Simulation summary

At the LDA level, CaLaAlSn (space group Amm2, orthorhombic) shows an enthalpy of formation of -0.57 eV atom⁻¹.

According to HSE06, AgZnPO4 (space group I-4) has an enthalpy of formation of -1.77 eV atom⁻¹.

At the PBEsol level, Mg5CuNi2O8 (space group P4/mmm) (remark: doubtful) shows an enthalpy of formation of -1.95 eV atom⁻¹.

At the LDA level, CaIn₃ (space group Pm3̄m, cubic) shows an enthalpy of formation of -0.41 eV atom⁻¹.

At the HSE06 level, HgHfN₂ (space group P3m1, trigonal) (remark: doubtful: two programs disagree under PBEsol) shows an enthalpy of formation of -0.52 eV atom⁻¹.

According to MACE-MPA-0 (machine-learned potential), Sc5IrGa2 (space group I4/mmm) has an enthalpy of formation of -0.52 eV atom⁻¹.

According to SCAN+rVV10, AlGaO₃ (space group C2/c, monoclinic) (remark: doubtful: it includes the strain energy of another functional's geometry) has an enthalpy of formation of -2.80 eV atom⁻¹.

According to r2SCAN, PdSi2 (space group C2/m) has an enthalpy of formation of -0.12 eV atom⁻¹.

According to r2SCAN, Ir3Pd5 (space group Cmmm) has an enthalpy of formation of 0.15 eV atom⁻¹.

According to PBEsol, HfZrTi2Fe2Ru2 (space group P-4m2) has an enthalpy of formation of -0.50 eV atom⁻¹.

According to r2SCAN, Nb₂Mo₃ (space group R3̄m, rhombohedral) has an enthalpy of formation of -0.12 eV atom⁻¹.

At the PBEsol level, Mn₂SeTe (space group Pmmn, orthorhombic) (remark: not the ground state) shows an enthalpy of formation of -0.09 eV atom⁻¹.

According to AM05, Rh₂AgCu₃ (space group P4/mmm, tetragonal) (remark: doubtful: it includes the strain energy of another functional's geometry) has an enthalpy of formation of 0.14 eV atom⁻¹.

According to MS-PBEl, Zr₂TiS₂Se₄ (space group P3m1, trigonal) (remark: doubtful: it includes the strain energy of another functional's geometry) has an enthalpy of formation of -1.32 eV atom⁻¹.

According to BEEF-vdW, YAgAl (space group P6₃/mmc, hexagonal) has an enthalpy of formation of -0.37 eV atom⁻¹.

At the PBEsol level, BiCoO3 (space group R3m) (remark: doubtful) shows an enthalpy of formation of -1.10 eV atom⁻¹.

At the PBEsol level, La2Ni4RhB4 (space group Fmmm) shows an enthalpy of formation of -0.45 eV atom⁻¹.

According to r2SCAN, LaMnO₃ (space group R3̄, rhombohedral) (remark: not the ground state) has an enthalpy of formation of -3.03 eV atom⁻¹. Experimentally, LaMnO3 (Pnma) has a formation enthalpy of -1425 kJ/mol (298.15 K, experimental standard enthalpy).

At the r²SCAN+SOC level, Ga₂Al₄N₃P₃ (space group P3m1, trigonal) shows an enthalpy of formation of -0.70 eV atom⁻¹.

At the MS1 level, MoPb₂S₄Se₂ (space group P3̄m1, trigonal) (remark: doubtful: it includes the strain energy of another functional's geometry) shows an enthalpy of formation of 0.03 eV atom⁻¹.

At the LAK level, Ta₄AlGa (space group Cmmm, orthorhombic) shows an enthalpy of formation of -0.16 eV atom⁻¹.

According to MACE-MPA-0 (machine-learned potential), CuZn₇ (space group R3̄m, rhombohedral) (remark: doubtful) has an enthalpy of formation of -0.01 eV atom⁻¹.

According to r²SCAN+rVV10, TaMoSi₃C₅ (space group P3m1, trigonal) (remark: doubtful: it includes the strain energy of another functional's geometry) has an enthalpy of formation of -0.04 eV atom⁻¹.

At the PET-MAD-S 1.6 (machine-learned potential) level, TiTaGaC (space group P3̄m1, trigonal) shows an enthalpy of formation of -0.76 eV atom⁻¹.

According to r2SCAN, In4AsSb3 (space group Pc) has an enthalpy of formation of -0.27 eV atom⁻¹.

At the MACE-MPA-0 (machine-learned potential) level, τ-MnAl (remark: doubtful: it relaxed to a cell whose proportions differ from the given one's by over 8%) shows an enthalpy of formation of -0.30 eV atom⁻¹. Experimentally, MnAl (phase not stated) has a formation enthalpy of -43.4 kJ/mol.

According to MACE-MPA-0 (machine-learned potential), In₃AlNAs₃ (space group P3m1, trigonal) has an enthalpy of formation of -0.11 eV atom⁻¹.

At the r2SCAN level, MgCd₂HgS₄ (space group I4̄2m, tetragonal) shows an enthalpy of formation of -0.86 eV atom⁻¹.

According to LDA, Rb3SbTe4 (space group I-43m) (remark: doubtful: it includes the strain energy of another functional's geometry) has an enthalpy of formation of -0.60 eV atom⁻¹.

According to PBEsol, FeCo2Pt5 (space group Cmmm) has an enthalpy of formation of -0.10 eV atom⁻¹.

At the PET-MAD-S 1.6 (machine-learned potential) level, MgGaAlSe2STe (space group P1) shows an enthalpy of formation of -0.99 eV atom⁻¹.

At the PET-OMat-S (machine-learned potential) level, MgGa₂S₂Se₂ (space group P1, triclinic) shows an enthalpy of formation of -0.84 eV atom⁻¹.